DFT results

r2SCAN predicts that cubic barium stannate has a volume of 14.1 Å³/atom. When it is measured, the volume is 13.87 Å³/atom (diffraction). r2SCAN predicts that TiV$_{2}$BC$_{2}$ [Cmcm, No. 63] has a volume of 9.4 Å³/atom. r²SCAN+D4 predicts that LaSb$_{3}$S$_{6}$ [P2$_{1}$/m, No. 11] has a volume of 25.7 Å³/atom. r2SCAN gives LaBiMnO$_{6}$ [P$\bar{3}$1c, No. 163] a volume of 13.8 Å³/atom.